DFT results

VMoSe2Te2 (P-6m2, no. 187); r2SCAN+rVV10; elastic constant C44 13.53 GPa; largest spin moment on one atom 1.123 μB; Poisson's ratio (Hill average) 0.242
LaIrSi (P4/nmm, no. 129); PET-OMat-S (machine-learned potential) (remark: without LO-TO splitting); highest zone-center phonon 372 cm-1
β-Mg2Si, (110) biaxial strain, ε_∥ = +3%, ε_⊥ = 0; r2SCAN; theoretical band gap 0.34 eV [experiment: unstrained Mg2Si (Fm-3m): band gap = 0.77 eV (extrapolated to 0 K)]
LuZnAl (Imma, no. 74), with the lattice vectors of LaZnAl; HSE06 (remark: doubtful: the average over energy may be far from the value at the Fermi level itself, and can even change the other way); density of states within about 0.2 eV of the Fermi level 0.556 states/eV per atom
V2WSi6 (C222, no. 21); HSE06; density of states within about 0.2 eV of the Fermi level 0.259 states/eV per atom
Nb3Co4Zn (R-3m, no. 166), with the lattice vectors of Cr3Co4Zn; HSE06; density of states within about 0.2 eV of the Fermi level 0.702 states/eV per atom
Ti3MnFe2 (P4/mmm); PET-OMat-S (machine-learned potential); shear modulus (Hill average) 82.10 GPa; Young's modulus (Hill average) 213.6 GPa; elastic constant C11 337.9 GPa; elastic constant C12 101.9 GPa; elastic constant C13 97.69 GPa; elastic constant C33 338.7 GPa
Mg3NCl2I (Pm, no. 6); r2SCAN; electron effective mass 0.33 m_e
ordered Pt3In0.5Al0.5 (P4/mmm, no. 123); MVS; density of states within about 0.2 eV of the Fermi level 0.685 states/eV per atom
CdInGaSe2Te2 (C2, no. 5); r2SCAN; shortest distance from Ga to its first shell of neighbours 2.434 Å; longest distance from Ga to its first shell of neighbours 2.622 Å
Nb2C (P-3m1); optB88-vdW (remark: without LO-TO splitting); highest zone-center phonon 606 cm-1
AgCuGa2S2Te2 (C2, no. 5); LDA; formation energy -0.40 eV/atom